When tetragonal Na3PS4 (space group P-421c) is calculated with r2SCAN+rVV10, the average volume per atom is 20.8 Å³ per atom. As measured, it has a volume of 21.44 Å³/atom (300 K, diffraction).